First-principles data

When ErSeF (P4/nmm) is calculated with DFT-HSE06, the calculated band gap is 0.00 eV.
When Al3GaAu4 (P4/mmm) is calculated with MACE-MPA-0 (machine-learned potential), the lowest optical phonon at the zone centre (negative if imaginary) is -48.62 cm⁻¹.
When CoIrNb (P63/mmc) is calculated with DFT-PBEsol, the elastic constant C33 is 540.5 GPa, the elastic constant C44 is 107.6 GPa, the Poisson's ratio (Hill average) is 0.308, the longitudinal speed of sound in a polycrystal is 5.734 km/s, the transverse speed of sound in a polycrystal is 3.021 km/s and the elastic Debye temperature is 421.0 K.
When YGe2 (P21/m) is calculated with optB88-vdW (remark: doubtful), the density of states within about 0.4 eV of the Fermi level is 0.410 states/eV per atom.
When PtCo3 (Pm-3m) is calculated with rSCAN, the density of states within about 0.2 eV of the Fermi level is 0.737 states/eV per atom, the mean Fermi velocity is 3.977 10⁵ m/s, the spin polarisation near the Fermi level is -73.56 % and the largest spin moment on one atom is 2.045 μB.
We ran DFT-PBEsol on Fe2YGeSi (I4mm) (biaxial ε_∥ = +0.75%, (001) plane) and found that its lowest optical phonon at the zone centre (negative if imaginary) is 145.4 cm⁻¹.
When AlB2-type MgB2 is calculated with DFT (LDA), the formation energy is -0.15 eV per atom. As measured, it has a formation enthalpy of -55.66 kJ/mol (calorimetry).
We ran MACE-MPA-0 (machine-learned potential) on Ru4CuPtAl6 (C2/m) and found that its shear modulus (Hill average) is 112.0 GPa, its Young's modulus (Hill average) is 282.9 GPa, its highest zone-centre vibration of the computed cell is 351.8 cm⁻¹, its energy of mixing from Ru2PtAl3 and Ru2CuAl3 in the Cmmm structure is -2.402 meV/atom, its Poisson's ratio (Hill average) is 0.263 and its longitudinal speed of sound in a polycrystal is 6.431 km/s.
We ran DFT-PBEsol on In2P2S2TeSe5 (P1) and found that its formation energy is -0.24 eV per atom.
We ran DFT-HSE06 on AlGa4PAs4 (R3m) and found that its formation energy is -0.50 eV per atom.
When Ti2In (P63/mmc) is calculated with PET-OMAD-S (machine-learned potential) (remark: without LO-TO splitting), the highest zone-center phonon frequency is 265 cm⁻¹.
When Ag2ScNaCl6 (R3) (biaxial ε_∥ = +1.5%, (0001) plane) is calculated with DFT-r2SCAN (remark: without LO-TO splitting), the highest zone-center phonon frequency is 280 cm⁻¹.
We ran revPBE0 on IrLiSe2 (R-3m) ((11-20) in-plane biaxial strain of +3%, no out-of-plane cell relaxation) and found that its calculated smallest direct gap is 2.566 eV.
When GeSi6C7 (R3m) is calculated with PET-OMAD-S (machine-learned potential), the elastic constant C44 is 144.1 GPa, the Poisson's ratio (Hill average) is 0.180, the Vickers hardness (empirical estimate) is 25.55 GPa, the longitudinal speed of sound in a polycrystal is 10.90 km/s, the transverse speed of sound in a polycrystal is 6.807 km/s and the elastic Debye temperature is 1018 K.
We ran DFT (LDA) on AlGaNiPd (P4mm) and found that its formation energy is -0.66 eV per atom.
We ran mBJ on PbHfSi2O8 (I-4m2) and found that its hole mass (harmonic mean over directions) is 2.959 m_e.
When TaRu2 (P-6m2) is calculated with PET-OMAD-S (machine-learned potential), the shear modulus (Hill average) is 56.88 GPa, the Young's modulus (Hill average) is 159.1 GPa, the elastic constant C11 is 343.3 GPa, the elastic constant C12 is 216.0 GPa, the elastic constant C13 is 199.5 GPa and the elastic constant C33 is 444.8 GPa.
We ran DFT-PBEsol on CsRbAl2S4 (C2) (-3% uniaxial strain along [010], other dimensions held) and found that its lowest optical phonon at the zone centre (negative if imaginary) is 35.79 cm⁻¹, its mean electronic relative permittivity is 3.677 and its long-wavelength refractive index (mean over directions) is 1.918.
When FePd3Mn4 (P4/mmm) is calculated with PBEsol+DMFT, the largest lasting moment of a d shell in the paramagnet is 3.965 μB and the largest instantaneous moment of a d shell is 4.044 μB.
We ran DFT-HSE06 on CoNi2Ga3 (P4/mmm) (at 2 GPa) (remark: without LO-TO splitting) and found that its highest zone-center phonon frequency is 242 cm⁻¹.
When GaBaSi (P-6m2) (lattice fixed to that of BaCuSi) is calculated with SG4, the density of states within about 0.2 eV of the Fermi level is 0.525 states/eV per atom, the mean Fermi velocity is 4.376 10⁵ m/s, the Drude plasma energy (mean over directions) is 3.657 eV, the Drude plasma energy (in the basal plane) is 4.159 eV, the Drude plasma energy (along c) is 2.348 eV and the resistivity times mean free path, ρλ (mean over directions) is 19.65 10⁻¹⁶ Ω m².
When ZrLaB4 (P6/mmm) is calculated with PET-OMAD-S (machine-learned potential), the bulk modulus is 218 GPa.
We ran DFT-HSE06 on TiAg (Pmma) (+2.4% biaxial strain in the (010) plane, other dimensions held) (remark: doubtful) and found that its energy relative to the unstrained cell is 15.38 meV/atom.
When Ca6SSe3Te2 (C2/m) is calculated with DFT-PBEsol, the transverse speed of sound in a polycrystal is 2.826 km/s and the elastic Debye temperature is 311.7 K.